| compound | symmetry | system | method | remark | computed band-gap energy [eV] | observed |
|---|---|---|---|---|---|---|
| Hg3Zn4Se7 | I-4m2 | - | TASK | - | 1.14 | - |
| Mg2Zn5S5Te2 | R3m, no. 160 | - | HSE06 | - | 1.22 | - |
| MgZn7S4O4 | Cm, no. 8 | - | HSE06 | - | 2.39 | - |
| Al4PAs2Sb | R3m, no. 160 | - | HSE06 | - | 1.10 | - |
| stannic oxide (SnO2) | Fddd, no. 70 | - | evGW0@PBEsol | - | 3.38 | SnO2 (rutile, P42/mnm): band gap 3.59 eV |
| Ga2B2P3Sb | R3m, no. 160 | on the lattice of Al2B2P3Sb | BLYP | - | 0.45 | - |
| AlPOTeSe2 | P1 | - | HSE06 | - | 2.22 | - |
| Ga2BP3 | P3m1, no. 156 | -1.2% uniaxial strain along [0001] | B3LYP | - | 2.10 | - |
| magnesium carbonate (MgCO3) | P321, no. 150 | +2% uniaxial strain along [0001], other dimensions held | GW (G0W0 from r2SCAN) | - | 8.37 | - |
| PdNi2Cd3 | P4/mmm, no. 123 | - | PBEsol+DMFT | - | 0.00 | - |
| ScBiSb2Se2Te4 | Pm, no. 6 | +1.5% biaxial strain in the (010) plane | DD-RSH-CAM | - | 0.94 | - |
| CdZn6O7 | R3m, no. 160 | - | HISS+SOC | - | 2.38 | - |
| AgPtCu4 | F-43m, no. 216 | - | r2SCAN | - | 0.00 | - |
| LaAlTa2O8 | P2/m | - | HSE06 | - | 4.00 | - |
| silicon dioxide (SiO2) | I-42d, no. 122 | - | HSE06 | - | 7.72 | SiO2 (phase not stated): band gap 9.0 eV (300 K) |
| Pb4SnTe5 | R-3m, no. 166 | -3% biaxial strain in the (0001) plane | optB86b-vdW | doubtful: the gap is so narrow that the bands may be crossed or inverted | 0.08 | Pb0.8Sn0.2Te (alloy, Fm-3m): band gap 0.21 eV (300 K, p-type, near-surface region, from extrapolation of capacitance curve, electrolyte capacitance-voltage) |
| CaZn3Ge | I4mm, no. 107 | - | HSE06 | - | 0.00 | - |
| Lu2Pb2O7 | Fd-3m, no. 227 | on the lattice of Lu2Sn2O7 | DD-RSH-CAM | - | 3.57 | - |
| Ga3GeSe2 | Immm, no. 71 | - | r2SCAN-L | - | 0.00 | - |
| 8H-zinc(II) sulfide | P63mc, no. 186 | at 3 GPa | DD-RSH-CAM | - | 4.27 | ZnS (8H, P63mc) at ambient pressure: band gap 3.83 eV |
| SrB2ZrS3O3 | P1 | - | HSE06 | - | 3.35 | - |
| trigonal elemental selenium | P3121, no. 152 | +2% uniaxial strain along [0001] | r2SCANh | - | 1.34 | unstrained Se (gray, helical chains, P3121): band gap 1.84 eV |
| CuPt-type InAlP2 | - | -1% biaxial strain in the (0001) plane | r2SCAN | - | 1.57 | Al0.5In0.5P (alloy, F-43m): smallest direct gap 2.69 eV (film, 5 K) |
| La2Zr2O7 | C2/m | - | HSE06 | - | 5.66 | - |
| Ga2Al3P2Sb3 | R3m | - | PBEsol | - | 0.33 | - |
| Hf2Zr2Se3S2Te3 | Pm | - | HSE06+D3(BJ) | - | 0.00 | - |
| BaMgPdCd | R3m | - | HSE06 | - | 0.00 | - |
| CsKNb2O6 | R3m | - | PBEsol | - | 2.62 | - |
| rhombohedral Ca3SiO5 | R3m | - | HSE06 | - | 4.82 | - |
| Ti4Ni4In2BiSb | I-4, no. 82 | - | r2SCAN+rVV10 | - | 0.50 | - |
| CaZnOTe | P63mc, no. 186 | - | evGW0@r2SCAN | - | 2.97 | - |
| MgSc2InN | P4/mmm, no. 123 | - | PBEsol | - | 0.00 | - |